Crystal, Space group, Case, experiment, Functional, Result
Rb2CaSnTe4, I-42m, -, -, DFT (PBEsol), theoretical smallest direct gap 1.122 eV
RbMnBi, P4/nmm, -, "ordered moment = 4.24 μB (powder, for Mn, 4.2 K, neutron diffraction)", hybrid DFT (HSE06), theoretical smallest direct gap 1.147 eV; largest spin moment on one atom 4.401 μB
In5Ga3Se7S, P3m1, -, -, evGW@r2SCAN, theoretical smallest direct gap 1.678 eV
SiO2, P6222, -, "SiO2 (P42/mnm): optical gap = 8.75 eV (single crystal, 290 K, optical absorption threshold)", RS-DDH, theoretical smallest direct gap 10.20 eV
CaMgGe, P-62m, -, -, hybrid DFT (HSE06), theoretical smallest direct gap 0.316 eV; median energy of the optical transitions 2.628 eV
AgGaP2Se6, P-31c, -0.5% (0001) biaxial strain, "unstrained AgGaP2Se6 (α, orthorhombic, Pbca): band gap = 2.6 eV", r2SCANh, theoretical smallest direct gap 1.601 eV
CdI2-type hafnium disulfide, -, "+2% strain along [0001], no Poisson relaxation", -, HSE06+D3, "theoretical smallest direct gap 2.868 eV; hole mass (harmonic mean over directions) 0.365 m_e; energy relative to the unstrained cell 0.331 meV/atom; uniaxial stress, positive in tension 0.401 GPa"
GaBAs2, P-4m2, -, -, DFT (PBEsol), theoretical smallest direct gap 0.582 eV
corundum-type In2O3, R-3c, -3% uniaxial strain along [1-100], "unstrained In2O3 (cubic, Ia-3): band gap = 2.8 eV (direct)", hybrid DFT (HSE06), "theoretical smallest direct gap 2.745 eV; energy relative to the unstrained cell 7.663 meV/atom; uniaxial stress, positive in tension -6.228 GPa"
ZnCdSbN3, Cm, -, -, B3PW91, theoretical smallest direct gap 1.279 eV; median energy of the optical transitions 6.371 eV
Cd5Zn2Se7, R3m, "+1.5% (0001) biaxial strain, out-of-plane dimension fixed", -, hybrid DFT (HSE06), "theoretical smallest direct gap 1.537 eV; energy relative to the unstrained cell 3.710 meV/atom; mean in-plane stress, positive in tension 1.687 GPa"
double perovskite Sr2YSbO6, -, at 8 gigapascals, -, DFT (r2SCAN), theoretical smallest direct gap 5.251 eV
Bi2S3 (bismuth sulfide), P31c, -, Bi2S3 (Pnma): smallest direct gap = 1.7 eV (electrodeposited film), PBEsol+D3, theoretical smallest direct gap 1.044 eV
CO2, Pnma, at 4 GPa, -, HSE06+D3, theoretical smallest direct gap 8.751 eV
MgMoN2, P63/mmc, -, -, hybrid DFT (HSE06), theoretical smallest direct gap 2.457 eV; hole mass (harmonic mean over directions) 0.410 m_e
chalcopyrite ZnSnP2, I-42d, +2% biaxial strain in the (110) plane, "unstrained ZnSnP2 (chalcopyrite, I-42d): band gap = 1.66 eV (at Γ)", LAK, theoretical smallest direct gap 1.434 eV
AlGa4NP4, R3m, -, -, HISS+SOC, theoretical smallest direct gap 1.369 eV
Ga3AlPSb3, Pmm2, -, -, r2SCAN+SOC, theoretical smallest direct gap 0.342 eV
Hf2Zr2S7Se, P3m1, +1% [0001] uniaxial strain, -, r2SCAN+D3(BJ), theoretical smallest direct gap 1.346 eV
CaBiSe2F, P4/nmm, -, -, SCAN+rVV10, theoretical smallest direct gap 0.621 eV
CsNaCd2P2, P4mm, -, -, mTASK, theoretical smallest direct gap 1.944 eV
CsRbMg2SbP, P-3m1, -, -, hybrid DFT (HSE06), theoretical smallest direct gap 1.155 eV
Ga7AlSe5S3, P3m1, "+2.25% biaxial strain in the (0001) plane, other dimensions held", -, rev-vdW-DF2, theoretical smallest direct gap 0.630 eV
Pb2ZrTiO6 (PZT 50/50), P4/mmm, -, -, GW (G0W0 from HSE06), theoretical smallest direct gap 3.400 eV; median energy of the optical transitions 7.689 eV